formula  symmetry  system  functional  remark  result  measured
Ge3Sn2C3  P3m1  -  DFT (PBE)  -  formation energy 0.42 eV/atom  -
In3GaN4  P3m1  -1% biaxial strain in the (0001) plane  DFT (PBE)  -  E(ε) − E(0) 2.503 meV atom⁻¹; ⟨σ∥⟩ (tension positive) -2.580 GPa  -
PbSe  Cmcm  -  DFT-LDA  doubtful: it includes the strain energy of another functional's geometry  total energy with respect to the NaCl-type structure 40.49 meV atom⁻¹  -
CdZn5O6  Amm2  -  PBEsol+D3(BJ)  doubtful: it includes the strain energy of another functional's geometry  formation energy -1.05 eV/atom  -
Li2RhIn  F-43m  using the Li2AgIn cell parameters  r2SCAN meta-GGA  -  electronic density of states near the Fermi level (within about 0.2 eV) 0.388 states/eV per atom; average Fermi velocity 7.110 10⁵ m/s  -
Ga3Al2B3N8  Pmm2  -  rev-vdW-DF2  -  theoretical energy band gap 1.86 eV  -
ordered MoS1.5Se0.5  P3m1  uniaxial [1-100] strain of -1.5%  HSEsol  doubtful: it includes the strain energy of another functional's geometry  E(ε) − E(0) -0.272 meV atom⁻¹  -
Bi2S3  -  freestanding sheet  r²SCAN+D3(BJ)  -  electron effective mass 0.30 m_0  -
BiSbTe3  P2_1/m  -  DFT-LDA  doubtful: it includes the strain energy of another functional's geometry  energy difference ΔE with respect to the P2/m ordered configuration -0.514 meV atom⁻¹  -
NiGeAs  F-43m  -  DFT (PBE)  -  theoretical energy band gap 0.00 eV  -
layered Li2MnO3  -  uniaxial [010] strain of +1.6%  WC  -  highest spin magnetic moment among all atomic sites 2.321 Bohr magnetons  unstrained Li2MnO3 (C2/m): ordered moment 2.296 μB (single crystal, for Mn, 10 K, single-crystal neutron diffraction)
ordered In0.5Al0.5Sb  P-4m2  -  r²SCAN+rVV10  -  theoretical min. direct gap 0.995 eV  -